Calculated properties

In the lab, ZrW2O8 (P213) shows a band gap of 4.0 eV. We ran HSE06 on ZrW2O8 (space group C2/c) and found that its calculated least direct gap is 5.05 eV.